{"formula": "CdRbP", "sg": "P4/nmm", "case": "on the lattice of RbZnP", "xc": "PBEsol", "calculated E_g [eV]": 0.58}
{"formula": "SnInSc₄C₂", "sg": "P6̄m2", "xc": "HSE12s", "calculated E_g [eV]": 0.00}
{"formula": "GaAlB2N4", "sg": "Amm2", "case": "-2.25% biaxial strain in the (001) plane, other dimensions held", "xc": "LDA", "calculated E_g [eV]": 2.94}
{"formula": "Pt₂MgBaO₆", "sg": "Amm2", "xc": "HSE06", "calculated E_g [eV]": 2.36}
{"formula": "AuPt", "sg": "P4/mmm", "case": "1 + 1 superlattice", "xc": "HSE06", "calculated E_g [eV]": 0.00, "expt.": "Au0.5Pt0.5 (alloy): band gap 0 eV (metallic, no gap)"}
{"formula": "CoRhReSi", "sg": "F4̄3m", "case": "on the lattice of MnRhCoSi", "xc": "HSE06", "calculated E_g [eV]": 0.00}
{"formula": "δ-GaSe", "sg": "P6₃mc", "case": "+2% uniaxial strain along [1-100], other dimensions held", "xc": "GLLB-SC", "calculated E_g [eV]": 1.51, "expt.": "GaSe (P63mc): band gap 2.3 eV (film, 3 layers, 77 K, scanning tunnelling spectroscopy)"}
{"formula": "AlGa₃As₃Sb", "sg": "R3m", "xc": "r2SCAN", "calculated E_g [eV]": 0.31}
{"formula": "ZnSrO₂", "sg": "R3̄m", "case": "+1.2% biaxial strain in the (0001) plane", "xc": "PBEsol", "calculated E_g [eV]": 2.36, "expt.": "ZnSrO2 (Pnma): band gap 3.95 eV (nanostructure, optical absorption edge)"}
{"formula": "AlAg₂", "sg": "Cmc2₁", "xc": "PBEsol", "calculated E_g [eV]": 0.00}
{"formula": "WSSe", "sg": "P3̄m1", "case": "-1.6% biaxial strain in the (0001) plane", "xc": "evGW0@r2SCAN", "calculated E_g [eV]": 1.41, "expt.": "WSSe (P3m1): optical gap 1.89 eV (film, 1 layer, 4 K, reflectance contrast and photoluminescence)"}
{"formula": "ZnCdMg₂O₄", "sg": "R3̄m", "case": "+3% uniaxial strain along [0001]", "xc": "LDA", "calculated E_g [eV]": 1.60}
{"formula": "Al₂InScN₄", "sg": "P4̄m2", "case": "+1.2% biaxial strain in the (100) plane", "xc": "HSE06", "calculated E_g [eV]": 2.90}
{"formula": "YbCs₂Cl₄", "sg": "I4/mmm", "case": "at 4.5 GPa", "xc": "HSE06", "remark": "doubtful", "calculated E_g [eV]": 3.07}
{"formula": "Ni₂CoCr", "sg": "P4/mmm", "case": "on the lattice of CrCoPt2", "xc": "HSE06", "calculated E_g [eV]": 0.00}
{"formula": "Ta3Mo2WB6", "sg": "C2", "xc": "r2SCAN+SOC", "calculated E_g [eV]": 0.00}
{"formula": "ZnLa₂BaTe₅", "sg": "I4/mcm", "xc": "HSE06", "calculated E_g [eV]": 0.81}
{"formula": "α-LiIO₃", "xc": "HSE06", "calculated E_g [eV]": 5.25, "expt.": "band gap 4.43 eV (experimental indirect gap at room temperature)"}
{"formula": "PdAuAgSn", "sg": "I-4m2", "xc": "HSE06", "calculated E_g [eV]": 0.00}
{"formula": "Pd₂SrRaO₆", "sg": "P3m1", "xc": "r2SCAN+D3(BJ)", "calculated E_g [eV]": 1.81}
{"formula": "In2TeSSe", "sg": "Cc", "xc": "SCAN0", "calculated E_g [eV]": 3.11}
{"formula": "B₂Al₄P₅As", "sg": "P3m1", "xc": "HSE06", "calculated E_g [eV]": 1.26}
{"formula": "SnHfS₄", "sg": "P3̄m1", "case": "on the lattice of HfTiS4", "xc": "LDA", "calculated E_g [eV]": 0.21}
{"formula": "ZnS", "sg": "P3m1", "case": "+1.6% biaxial strain in the (0001) plane", "xc": "evGW@r2SCAN", "calculated E_g [eV]": 3.80, "expt.": "unstrained ZnS (phase not stated): band gap 3.68 eV (bulk, approximate value)"}
{"formula": "In₂MgGeN₄", "sg": "I4̄2m", "xc": "LDA", "calculated E_g [eV]": 1.00}
{"formula": "NbAlO₄", "sg": "I4̄m2", "xc": "HSE06", "calculated E_g [eV]": 3.19}
{"formula": "Ga₃Au₃SSe₅", "sg": "Cm", "xc": "BEEF-vdW", "calculated E_g [eV]": 0.00}
{"formula": "InPOS₃", "sg": "P1", "xc": "B3PW91", "calculated E_g [eV]": 3.99}
{"formula": "Ir₂Rh", "sg": "I4/mmm", "xc": "HSE06", "calculated E_g [eV]": 0.00}
{"formula": "BaO", "sg": "P4₂/mnm", "xc": "HISS+SOC", "calculated E_g [eV]": 3.42, "expt.": "BaO (NaCl structure, Fm-3m): band gap 3.98 eV (2 K, direct, at X)"}
{"formula": "ilmenite-type ZnGeO₃", "sg": "R3̄", "xc": "DD-r2SCANH", "calculated E_g [eV]": 5.65}
{"formula": "TiHf₂S₆", "sg": "P3̄m1", "xc": "r2SCAN+D3(BJ)", "calculated E_g [eV]": 0.64}